DFT results

According to PBE+D3(BJ), the (11-20) surface plane of Al5 As2 P3 in R3m (7.9 Å thick film) has a calculated E_gap of 1.28 eV. At the GW (G₀W₀@PBEsol) level, Li1 Na1 Nb1 O6 Ta1 in R3 shows a calculated E_gap of 4.85 eV. According to PBE0@PBE, La1 Nb1 O6 Pb2 in Pmm2 has a calculated E_gap of 3.62 eV. At the hybrid DFT (HSE06) level, the (100) surface plane of Cd1 S3 Zn2 in I-4m2 (7.9 Å thick film) shows a calculated E_gap of 3.04 eV. At the DFT (PBE) level, Ag2 Cu1 Se4 Ta1 in P-42m shows a calculated E_gap of 1.54 eV. According to HSE06@PBE, the (11-20) surface plane of Br2 Cs1 K1 in P-3m1 (7.1 Å thick film) has a calculated E_gap of 4.94 eV. At the GLLB-SC level, the (11-20) surface of MgZnO2 in R-3m (9.0 Å film) shows a calculated E_gap of 3.50 eV. Experimentally, Mg0.5Zn0.5O (alloy) has a band gap of 4.5 eV (film). At the PBE+D3(BJ) level, a nanosheet of Mo4 S3 Te5 in Pm (layer number N = 1) shows a calculated E_gap of 0.00 eV. According to WC, the (100) surface plane of As2 Ba2 Cd1 in Cmc2_1 (4.6 Å thick film) has a calculated E_gap of 1.13 eV. According to DFT (LDA), a nanosheet of β-indium monoselenide (layer number N = 1) has a calculated E_gap of 1.65 eV. Experiment gives InSe (P63/mmc) a band gap of 1.34 eV (as the energy of the lowest free exciton, at 17 K, by optical absorption, on a single crystal). According to DFT (r2SCAN), γ-copper(I) bromide has a calculated E_gap of 0.92 eV. Experiment gives CuBr (F-43m) a band gap of 2.94 eV (cubic, 300 K, direct). At the DFT (PBEsol) level, the (11-20) surface plane of ferroelectric lithium niobate (10.3 Å thick film) shows a calculated E_gap of 3.13 eV. In the lab, bulk LiNbO3 (R3c) shows an optical gap of 3.8 eV (single crystal, onset of fundamental absorption, approximate). According to hybrid DFT (HSE06), alpha-molybdenum ditelluride has a calculated E_gap of 1.17 eV. Experiment gives it a band gap of 1.0 eV (2H). At the hybrid DFT (HSE06) level, the (110) surface plane of Ge1 Si1 Sn1 in C2/m (d_slab = 7.9 Å, hydrogen termination) shows a calculated E_gap of 2.27 eV. At the rev-vdW-DF2 level, Ge1 O8 Si1 Zr2 in I-4 shows a calculated E_gap of 3.94 eV. At the DFT (PBE) level, Mg5 S3 Te2 in I-4m2 shows a calculated E_gap of 1.94 eV.